Computed values

crystal	symmetry	case	functional	remark	result	expt.
Al₂O₅Zr	#63	+1.12% shear strain between [100] and [001]	PBE0@PBE	-	calculated band gap 7.5 eV	-
N₃Nb₂Ta	#12	-	PBE	-	density of states within about 0.4 eV of the Fermi level 0.378 states/eV per atom	-
Ti6AlSiC4	P-6m2	+3% biaxial strain in the (0001) plane, other dimensions held	PBE	doubtful: the average over energy may be far from the value at the Fermi level itself, and can even change the other way	density of states within about 0.4 eV of the Fermi level 0.330 states/eV per atom	-
ordered ZnS₀.₈₇₅Se₀.₁₂₅	#156	-	LDA	-	calculated band gap 1.3 eV	-
ordered HgS₀.₈Se₀.₂	#160	-	Stillinger-Weber (force field)	without LO-TO splitting	top optical phonon 346 cm⁻¹	-
SnGe2SiO8	Cmm2	+2% biaxial strain in the (001) plane, other dimensions held	PBE	-	calculated band gap 1.1 eV	-
YBa2Cu3O7	Pmmm	+3% uniaxial strain along [100]	MACE-MPA-0 (machine-learned potential)	-	volume 14 Å³ per atom	unstrained YBa2Cu3O7 (Pmmm): volume = 13.24 Å³/atom (diffraction)
Al₂NP	#187	-	PBE+D3(BJ)	-	hole mass (harmonic mean over directions) 1.187 m_e	-
Mn₆PdRu	#187	-	LDA	-	density of states within about 0.2 eV of the Fermi level 1.089 states/eV per atom	-
Al₃Co₆TaTi₂	#25	+1.5% biaxial strain in the (001) plane, other dimensions held	MACE-MPA-0 (machine-learned potential)	-	energy relative to the unstrained cell 6.878 meV/atom; mean in-plane stress, positive in tension 5.491 GPa	-
O₆PbSn₂Zr	#225	-	MACE-MPA-0 (machine-learned potential)	-	lowest optical phonon at the zone centre (negative if imaginary) -231.9 cm⁻¹	-
hexagonal diamond silicon	-	-	B3PW91	-	calculated band gap 1.8 eV	band gap = 1.2 eV (4-layer polytype, optical transmission)
ordered InSe₀.₇₅S₀.₂₅	#156	-1% biaxial strain in the (0001) plane	MACE-MPA-0+D3(BJ) (machine-learned potential)	-	volume 29 Å³ per atom	-
EuK₂Nb₂O₇	#139	-	PBE+U	-	net moment 0.0 μB per atom	-
WSSe	-	sheet, +1% biaxial strain in its plane	Stillinger-Weber (force field)	without LO-TO splitting	top optical phonon 483 cm⁻¹	-
BiNbO₆Sr₂	#123	-	PBE	-	lowest optical phonon at the zone centre (negative if imaginary) -231.2 cm⁻¹	-
MgPbSSe	#156	-	HSE06@PBE	-	calculated smallest direct gap 0.622 eV	-
ordered W₀.₅Mo₀.₅Te₂	-	nanosheet	LDA	-	ionization potential 5.0 eV	-
MoSe2	-	sheet	rSCAN	-	ionization potential 5.6 eV	-
NbGeC2	P63mc	at 6 GPa	PBE	-	lattice constant a 3.264 Å; lattice constant c 11.27 Å; density 6.055 g/cm³; mean distance to the nearest neighbour 2.020 Å; mean distance from the Nb site to its 4 nearest neighbours 2.074 Å	-
monoclinic zirconia	#14	+2% uniaxial strain along [001]	HSE06@PBE	-	calculated band gap 5.6 eV	unstrained ZrO2 (P21/c): band gap = 5.5 eV
AlGa₂N₃	#9	-1% uniaxial strain along [100]	PET-OMat-S (machine-learned potential)	-	energy relative to the unstrained cell 1.041 meV/atom; uniaxial stress, positive in tension -2.921 GPa	-
ordered GeS₀.₂₅Se₁.₇₅	#5	+0.5% biaxial strain in the (010) plane	r2SCAN	-	lattice constant a 11.16 Å; lattice constant b 5.940 Å; lattice constant c 11.26 Å; density 4.337 g/cm³; mean distance to the nearest neighbour 2.339 Å; shortest distance from S to its first shell of neighbours 2.246 Å	-
Mo₄NbTi	#10	at 3 GPa	PBE	-	volume 16 Å³ per atom	-